Computed values

Compound, Symmetry, Case, Functional, Result, observed
CaIn2Se4, Fd-3m, -, DD-RSH-CAM, calculated smallest direct gap 2.136 eV, -
pyrophyllite dehydroxylate (Al2Si4O11), -, +1.5% [010] uniaxial strain, HSE06+D3(BJ), "calculated smallest direct gap 6.162 eV; energy relative to the unstrained cell 1.492 meV/atom; uniaxial stress, positive in tension 2.530 GPa", -
KTaAs2, I-42d, "+1.6% biaxial strain in (001), no Poisson relaxation", GW (G₀W₀@HSE06), calculated smallest direct gap 1.188 eV, -
RbKNaSb, F-43m, -, HSE06 hybrid DFT, calculated smallest direct gap 1.269 eV; hole mass (harmonic mean over directions) 0.348 m_e, -
Bi2SSeTe, P2_1/m, -, revM06, calculated smallest direct gap 2.337 eV, -
2H-WSe2, -, "-3% uniaxial deformation along [0001], cell otherwise fixed", HSE06+D3(BJ), calculated smallest direct gap 1.895 eV, unstrained WSe2 (P63/mmc): smallest direct gap 1.62 eV (spectroscopic ellipsometry)
GaNbO4, F-43m, +1.5% [110] uniaxial strain, N12, calculated smallest direct gap 5.414 eV, -
MgIn2GeN4, I-42m, -, HISS, calculated smallest direct gap 2.859 eV; hole mass (harmonic mean over directions) 0.481 m_e, -
LiAgS, F-43m, on the lattice of LiAgSe, HSE06 hybrid DFT, calculated smallest direct gap 1.472 eV, -
BaMgOS, P6_3mc, -, HSE06 hybrid DFT, calculated smallest direct gap 4.748 eV; hole mass (harmonic mean over directions) 2.962 m_e; shear modulus (Hill average) 25.63 GPa; Young's modulus (Hill average) 66.77 GPa; elastic constant C11 92.41 GPa; elastic constant C12 43.78 GPa, -
CaInLiS3, C2/m, -, HSE06 hybrid DFT, calculated smallest direct gap 2.571 eV, -
HgP2, P-3m1, -, HSE06 hybrid DFT, calculated smallest direct gap 0.568 eV, -
MgGeAs2, I-42d, under 1.5 GPa pressure, LDA+SOC, calculated smallest direct gap 0.814 eV, -
CsLuSe2, P6_3/mmc, -, WC, calculated smallest direct gap 2.315 eV, -
Y3H3I2ClBr3, Cm, -, r²SCAN+D3(BJ), calculated smallest direct gap 3.985 eV, -
In5Al3P8, Cm, on the lattice of In5Al3As8, vdW-DF-cx, calculated smallest direct gap 0.771 eV, -
CuHg2GaSe4, I-4, shear strain of +1.5% between the [110] and [001] directions, HISS+SOC, calculated smallest direct gap 0.839 eV; energy relative to the unstrained cell 0.649 meV/atom; shear stress 0.558 GPa, -
AcSCl, F-43m, "+1% biaxial strain in the (111) plane, other dimensions held", r2SCAN meta-GGA, calculated smallest direct gap 4.155 eV, -
Sr2NH, R3m, -, HSE06 hybrid DFT, calculated smallest direct gap 2.823 eV, -
Bi2O2Se, I4/mmm, -1% uniaxial strain along [100], DD-RSH-CAM, calculated smallest direct gap 2.066 eV, -
ordered ZnSn0.5Si0.5O3, R3, biaxially strained by +2.4% in the (11-20) plane, HSE06 hybrid DFT, calculated smallest direct gap 3.640 eV, -
NaRhS2, P-3m1, -, DFT (PBEsol), calculated smallest direct gap 1.022 eV, -
Mo2WSe6, Cm, -, r²SCAN+D3(BJ), calculated smallest direct gap 1.115 eV, -
Na2B2ZrO6, R-3m, -, mBJ, calculated smallest direct gap 5.016 eV, -